Calculated properties

Task: estimate the DFT (LDA) result for ordered AlAs0.5P0.5 (P-4m2, No. 115).
Answer: calculated energy band gap 1.10 eV

Task: estimate the PET-OMAD-S (machine-learned potential) result for ordered Zn0.5Mg0.5 (P4/mmm, No. 123) (remark: doubtful).
Answer: modulus of rigidity (Hill average) 22.48 GPa, VRH Young's modulus 59.12 GPa, Hill-averaged Poisson ratio 0.315, polycrystalline longitudinal sound velocity 4.386 km s⁻¹, S-wave velocity of the polycrystalline material 2.280 km s⁻¹ and Debye temperature Θ_D from the average sound velocity 294.2 K

Task: estimate the DFT (PBE) result for TaVO4 (P21/c, No. 14).
Answer: magnetization M 0.33 μ_B/atom

Task: estimate the DFT (PBE) result for a freestanding sheet of WSeTe.
Answer: EA 3.62 eV

Task: estimate the DFT (PBE) result for TaWGeSi3 (Amm2, No. 38).
Answer: mean atomic volume 14.6 Å³/atom

Q: What does PET-OMat-S (machine-learned potential) give for CeCu3GaAl (P2/m, No. 10) (biaxial ε_∥ = -1.2%, (010) plane)?
A: The strain energy is 2.707 meV per atom and the mean in-plane stress (negative in compression) is -2.268 GPa.

Q: What does DFT (LDA) give for Li2Cl3 (R-3c, No. 167)?
A: The density of states within about 0.2 eV of the Fermi energy is 0.685 states/eV per atom.

Q: What does DFT (PBE) give for ZrNbCN (P4mm, No. 99) (biaxial ε_∥ = +3%, (001) plane)?
A: The unit-cell parameter a is 3.317 Å, the lattice constant c is 18.00 Å, the mass per unit volume is 7.050 g/cc, the average nearest-neighbour interatomic distance is 2.231 Å, the minimum distance from N to its nearest neighbors is 2.216 Å and the distance from nitrogen to the furthest atom in its first coordination sphere is 2.346 Å.

Task: estimate the DFT (LDA) result for InGaPAs (R3m) (-1.2% biaxial strain in the (0001) plane).
Answer: mean atomic volume 23.0 Å³/atom

Q: What does rev-vdW-DF2 give for ordered W0.75Mo0.25Se1.25Te0.75 (P3m1, No. 156) (under +3% shear between [11-20] and [0001]) (remark: doubtful)?
A: The direction-averaged hole mass m_h (harmonic mean) is 1.271 mₑ.

Task: estimate the DFT (LDA) result for hexagonal boron nitride (biaxial ε_∥ = +1.2%, (0001) plane) (remark: doubtful).
Answer: direction-averaged hole mass m_h (harmonic mean) 0.914 mₑ

Q: What does DFT (r2SCAN) give for Cu (copper)?
A: The mean atomic volume is 11.5 Å³/atom.
Experimentally, it has a volume of 11.79 Å³/atom (293 K, diffraction).

Task: estimate the DFT (PBE) result for AlCu (P-1, No. 2) (uniaxial strain ε = -2% along [001]).
Answer: density of states within about 0.2 eV of the Fermi energy 0.217 states/eV per atom, strain energy 3.422 meV per atom and uniaxial stress (+ tensile, − compressive) -3.664 GPa

Task: estimate the PET-OMAD-S (machine-learned potential) result for orthorhombic perovskite barium plumbate (uniaxial strain ε = +1% along [100]).
Answer: mean atomic volume 15.9 Å³/atom
Measurements on unstrained BaPbO3 (Imma) find a volume of 15.44 Å³/atom (diffraction).

Task: estimate the DFT (PBEsol) result for Y2TiAlO6 (Fm-3m, No. 225).
Answer: mass per unit volume 5.440 g/cc, average nearest-neighbour interatomic distance 2.009 Å, unit-cell parameter a 7.522 Å and average nearest-neighbor distance at the 12-coordinate Y site 2.660 Å

Q: What does vdW-DF-cx give for rock-salt HfC (Fm-3m) (+3.38% shear strain between [001] and [110])?
A: The density of states within about 0.2 eV of the Fermi energy is 0.143 states/eV per atom, the strain energy is 7.687 meV per atom and the stress in shear is 5.923 GPa.